DFT results

## tetragonal ordered Hf0.5Zr0.5Ge0.5Si0.5S (P-4m2), (2,2) superlattice
PET-OMat-S (machine-learned potential) results
shear modulus (Hill average): 83.87 GPa
Young's modulus (Hill average): 205.5 GPa
elastic constant C11: 232.5 GPa
elastic constant C12: 71.03 GPa
elastic constant C13: 73.78 GPa
elastic constant C33: 218.4 GPa

## monoclinic PdCoGeSi (Pm)
MACE-MPA-0 (machine-learned potential) results
shear modulus (Hill average): 61.07 GPa
Young's modulus (Hill average): 161.8 GPa
highest zone-centre vibration of the computed cell: 345.6 cm⁻¹

## orthorhombic TaVCN (Pmn2_1), (1,1) superlattice
PET-OMat-S (machine-learned potential) results
shear modulus (Hill average): 193.4 GPa
Young's modulus (Hill average): 477.9 GPa
Poisson's ratio (Hill average): 0.235
longitudinal speed of sound in a polycrystal: 7.271 km/s
transverse speed of sound in a polycrystal: 4.278 km/s
elastic Debye temperature: 652.4 K

## orthorhombic BaSrZrSnO6 (Pmm2), (2,2) superlattice
rigid-ion Morse (force field) results
shear modulus (Hill average): 96.50 GPa
Young's modulus (Hill average): 242.6 GPa
Poisson's ratio (Hill average): 0.257
longitudinal speed of sound in a polycrystal: 6.888 km/s
transverse speed of sound in a polycrystal: 3.938 km/s
elastic Debye temperature: 538.4 K

## zinc-blende GaSb (F-43m)
optB86b-vdW results
remark: doubtful
shear modulus (Hill average): 28.36 GPa
Young's modulus (Hill average): 71.11 GPa
elastic constant C11: 74.76 GPa
elastic constant C12: 34.84 GPa
elastic constant C44: 35.88 GPa
Poisson's ratio (Hill average): 0.254
expt.: shear modulus = 34 GPa (polycrystal, 298 K), Young's modulus = 76 GPa (sphalerite), C11 = 88.5 GPa (single crystal, 298 K, adiabatic), C12 = 40.4 GPa (cubic, 298 K), C44 = 43.16 GPa (single crystal, 298 K), Poisson's ratio = 0.31 (zincblende)

## orthorhombic FeMoCo3Pt3 (Pmm2), (2,2) superlattice
EAM (force field) results
shear modulus (Hill average): 52.39 GPa
Young's modulus (Hill average): 144.9 GPa

## triclinic ordered YTa0.5Nb0.5O4 (P1), (1,1) superlattice
MACE-MPA-0 (machine-learned potential) results
shear modulus (Hill average): 70.83 GPa
Young's modulus (Hill average): 182.8 GPa
highest zone-centre vibration of the computed cell: 742.7 cm⁻¹

## hexagonal ZrMoN2 (P-6m2)
PET-MAD-S 1.6 (machine-learned potential) results
shear modulus (Hill average): 28.26 GPa
Young's modulus (Hill average): 81.37 GPa
elastic constant C11: 303.9 GPa
elastic constant C12: 283.4 GPa
elastic constant C13: 101.1 GPa
elastic constant C33: 442.5 GPa

## zincblende aluminium antimonide
r²SCAN results
shear modulus (Hill average): 32.49 GPa
Young's modulus (Hill average): 81.58 GPa
elastic constant C11: 85.80 GPa
elastic constant C12: 40.50 GPa
elastic constant C44: 41.38 GPa
expt.: shear modulus = 31.9 GPa, Young's modulus = 83 GPa (polycrystal, 298 K), C11 = 89.4 GPa (300 K), C12 = 44.2 GPa (300 K), C44 = 41.5 GPa (300 K)

## monoclinic HfZrCoP (Pm), (1,1) superlattice
MACE-MPA-0 (machine-learned potential) results
shear modulus (Hill average): 66.60 GPa
Young's modulus (Hill average): 172.3 GPa
highest zone-centre vibration of the computed cell: 298.8 cm⁻¹
Poisson's ratio (Hill average): 0.293
longitudinal speed of sound in a polycrystal: 4.984 km/s
transverse speed of sound in a polycrystal: 2.695 km/s

## monoclinic ordered Hf0.5Ti0.5C (C2/m)
PET-OMat-S (machine-learned potential) results
shear modulus (Hill average): 157.4 GPa
Young's modulus (Hill average): 385.7 GPa
highest zone-centre vibration of the computed cell: 710.1 cm⁻¹
Poisson's ratio (Hill average): 0.225
longitudinal speed of sound in a polycrystal: 6.984 km/s
transverse speed of sound in a polycrystal: 4.160 km/s

## monoclinic Fe2MnCoB4 (Pm), (1,1) superlattice
PET-OMat-S (machine-learned potential) results
shear modulus (Hill average): 146.6 GPa
Young's modulus (Hill average): 367.9 GPa
highest zone-centre vibration of the computed cell: 747.5 cm⁻¹
Poisson's ratio (Hill average): 0.255
longitudinal speed of sound in a polycrystal: 8.001 km/s
transverse speed of sound in a polycrystal: 4.588 km/s

## monoclinic Pd4SnPbGe2 (Pm), (1,1) superlattice
PET-OMat-S (machine-learned potential) results
shear modulus (Hill average): 33.50 GPa
Young's modulus (Hill average): 90.64 GPa
highest zone-centre vibration of the computed cell: 210.9 cm⁻¹
Poisson's ratio (Hill average): 0.353
longitudinal speed of sound in a polycrystal: 3.852 km/s
transverse speed of sound in a polycrystal: 1.837 km/s

## hexagonal Ta2NbN3 (P-6)
SevenNet-0 (machine-learned potential) results
shear modulus (Hill average): 77.58 GPa
Young's modulus (Hill average): 213.8 GPa
elastic constant C11: 341.4 GPa
elastic constant C12: 251.3 GPa
elastic constant C13: 237.1 GPa
elastic constant C33: 543.1 GPa

## tetragonal AgCuIn2Se2S2 (P-4), (2,2) superlattice
PET-OMat-S (machine-learned potential) results
shear modulus (Hill average): 18.25 GPa
Young's modulus (Hill average): 49.13 GPa
Poisson's ratio (Hill average): 0.346
longitudinal speed of sound in a polycrystal: 3.883 km/s
transverse speed of sound in a polycrystal: 1.885 km/s
elastic Debye temperature: 215.2 K

## cubic Ni6FePt (Fm-3m), (1,1) superlattice
EAM (force field) results
shear modulus (Hill average): 73.18 GPa
Young's modulus (Hill average): 195.1 GPa

## tetragonal ordered EuSe0.25S0.25Te0.5 (P4/mmm), (1,1) superlattice
PET-OMat-S (machine-learned potential) results
shear modulus (Hill average): 26.37 GPa
Young's modulus (Hill average): 64.01 GPa
elastic constant C11: 71.55 GPa
elastic constant C12: 33.48 GPa
elastic constant C13: 6.91 GPa
elastic constant C33: 97.86 GPa

## monoclinic ordered W0.5Mo0.5PSb0.5As0.5 (Pm), (2,2) superlattice
MACE-MPA-0 (machine-learned potential) results
shear modulus (Hill average): 68.60 GPa
Young's modulus (Hill average): 176.0 GPa
Poisson's ratio (Hill average): 0.283
longitudinal speed of sound in a polycrystal: 5.094 km/s
transverse speed of sound in a polycrystal: 2.802 km/s
elastic Debye temperature: 361.2 K

## Al3P2As (Cm)
GFN1-xTB (tight binding) results
shear modulus (Hill average): 34.49 GPa
Young's modulus (Hill average): 88.67 GPa
highest zone-centre vibration of the computed cell: 409.1 cm⁻¹
Poisson's ratio (Hill average): 0.285
Vickers hardness (empirical estimate): 5.208 GPa
longitudinal speed of sound in a polycrystal: 6.391 km/s

## monoclinic ordered ZnTe0.25Se0.25S0.5 (Pm), (2,2) superlattice
Stillinger-Weber (force field) results
shear modulus (Hill average): 35.49 GPa
Young's modulus (Hill average): 93.82 GPa
Poisson's ratio (Hill average): 0.322
longitudinal speed of sound in a polycrystal: 5.293 km/s
transverse speed of sound in a polycrystal: 2.713 km/s
elastic Debye temperature: 318.5 K

## CoNiGeSi (Pm), 1 + 1 superlattice
PET-OMat-S (machine-learned potential) results
shear modulus (Hill average): 64.32 GPa
Young's modulus (Hill average): 170.1 GPa
highest zone-centre vibration of the computed cell: 390.4 cm⁻¹

## trigonal lithium selenogallate (LiGaSe2) (P-3m1)
PET-OMAD-S+D3(BJ) (machine-learned potential) results
shear modulus (Hill average): 24.78 GPa
Young's modulus (Hill average): 64.57 GPa
elastic constant C11: 113.5 GPa
elastic constant C12: 52.39 GPa
elastic constant C13: 26.56 GPa
elastic constant C33: 74.03 GPa